DFT results

formula; space group; system; method; result; observed
Mn2Co3NiGe2; I-42d; transition: Curie; PBE force theorem, Monte Carlo; T_C (magnetic force theorem) 885 K; -
CsHgCoF₆; I4̄m2; -; r2SCAN+U; "crystal density 5.39 g/cm³; signed distance to the hull of all other phases (positive above) 82 meV per atom"; -
ZnV2O6; I4/mmm; -; r²SCAN; mean atomic volume 27.1 A^3/atom; ZnV2O6 (C2): volume 11.07 Å³/atom (diffraction)
LiNiO₂; I4₁/amd; -; r2SCAN+U+rVV10; crystal density 4.91 g/cm³; LiNiO2 (layered, R-3m): density 4.8 g/cm³ (theoretical (crystallographic) density)
SrAl₂S₄; I4̄; -; PBE; ΔH_f -1.43 eV atom⁻¹; -
LiNbVF₆; P4₂nm; -; r2SCAN+U; ΔH_f -3.03 eV atom⁻¹; -
L10 NiPd; P4/mmm; -; PBE; ΔH_f 0.03 eV atom⁻¹; -
KCr₃O₈; C2/m; -; r²SCAN; "crystal density 3.03 g/cm³; signed distance to the hull of all other phases (positive above) -24 meV per atom; atomization energy per atom 4.90 eV atom⁻¹"; -